DFT results

Al2PCl (P-6m2), cell parameters taken from Ga2PCl
functional: rev-vdW-DF2
theoretical electronic band gap: 0.67 eV

tantalum niobium sulfide (Ta3NbS8) (Imm2)
functional: r²SCAN+rVV10
theoretical electronic band gap: 0.00 eV

InGaAsSb (Pmm2), uniaxially strained by -2.4% along [100]
functional: DFT (LDA)
theoretical electronic band gap: 0.00 eV

Be2ZnF6 (C222)
functional: PET-OMat-S (machine-learned potential)
volume: 15.5 Å³/atom

magnesium zinc oxide (MgZn4O5) (P3m1), +0.5% isotropic strain within the (0001) plane
functional: DFT (PBEsol)
unit-cell parameter a: 3.264 angstrom
cell parameter along the c axis: 25.81 angstrom
theoretical density: 5.100 g/cc
average nearest-neighbor distance ⟨d_NN⟩: 1.976 angstrom
distance from magnesium to the closest atom in its first coordination shell: 1.965 angstrom
longest Mg–neighbour distance in the first coordination sphere: 1.986 angstrom

tin(II) oxide (SnO), 2D sheet, -0.8% in-plane biaxial strain
functional: WC
theoretical electronic band gap: 2.42 eV

α-alane (aluminium hydride), under biaxial strain of -2.25% in the (10-10) plane, other dimensions fixed
functional: GW (G0W0 from PBE)
theoretical electronic band gap: 4.83 eV
expt.: unstrained AlH3 (R-3c): optical gap = 3.72 eV (powder, UV-vis diffuse reflectance absorption edge)

RbAlO2 (Fd-3m), on the lattice of CsAlO2
functional: DFT (PBEsol)
Poisson's ratio (Voigt–Reuss–Hill average): 0.294
polycrystalline longitudinal sound velocity: 6.240 km/s
polycrystalline shear wave velocity: 3.371 km/s
Debye temperature from elastic constants: 437.9 K

SrIn2Ag intermetallic (P4/mmm), uniaxially strained by +3% along [100]
functional: DFT (PBEsol)
cell parameter along the c axis: 7.857 angstrom
theoretical density: 7.069 g/cc
average nearest-neighbor distance ⟨d_NN⟩: 3.093 angstrom
distance from strontium to the closest atom in its first coordination shell: 3.447 angstrom
longest Sr–neighbour distance in the first coordination sphere: 3.929 angstrom
mean strain normal to the load axis: -0.849 %

In2PAs (P-4m2), under 2 GPa pressure
functional: DFT (PBE)
remark: doubtful: the gap is so narrow that the bands may be crossed or inverted
theoretical smallest direct gap: 0.027 eV

MnPd4 intermetallic (I4/mmm)
functional: PET-OMat-S (machine-learned potential)
elastic stiffness c44: 77.68 GPa
Poisson's ratio (Voigt–Reuss–Hill average): 0.268
polycrystalline longitudinal sound velocity: 3.773 km/s
polycrystalline shear wave velocity: 2.125 km/s
Debye temperature from elastic constants: 284.8 K

BaPbTiSnO6 (Ama2)
functional: SevenNet-l3i5 (machine-learned potential)
Hill-averaged shear modulus G_H: 31.28 GPa
polycrystalline Young's modulus (Hill): 77.49 GPa
highest Γ-point phonon frequency of the simulation cell: 777.1 1/cm
total-energy difference E − E(ordered Imm2): 1.573 meV atom⁻¹
Poisson's ratio (Voigt–Reuss–Hill average): 0.239
polycrystalline longitudinal sound velocity: 3.762 km/s

tungsten digermanide (WGe2) (I4/mmm), under 1.5 GPa pressure
functional: DFT (PBEsol)
unit-cell parameter a: 3.298 angstrom
cell parameter along the c axis: 8.174 angstrom
theoretical density: 12.30 g/cc
average nearest-neighbor distance ⟨d_NN⟩: 2.672 angstrom
distance from germanium to the closest atom in its first coordination shell: 2.665 angstrom
longest Ge–neighbour distance in the first coordination sphere: 2.754 angstrom
expt.: WGe2 (MoSi2 type, I4/mmm): a = 3.337, c = 8.276 Å (W-rich limit of homogeneity range, quenched from 77 kbar synthesis, X-ray powder diffraction); WGe2 (MoSi2 type, I4/mmm) at ambient pressure: density = 12.1 g/cm³ (X-ray density, Ge-rich limit of homogeneity range, X-ray powder diffraction)

titanium iridium palladium silicide (Ti2IrPdSi4) (Pm), uniaxially strained by -0.75% along [010]
functional: DFT (PBE)
volume: 14.7 Å³/atom

FeCoPdNi (Pmmm), -3% uniaxial strain along [100]
functional: EAM (force field)
E(ε) − E(0): 2.294 meV atom⁻¹
uniaxial normal stress (compression negative): -1.791 GPa

SnSi4C (Cm)
functional: DFT (PBE)
formation energy: 0.38 eV atom⁻¹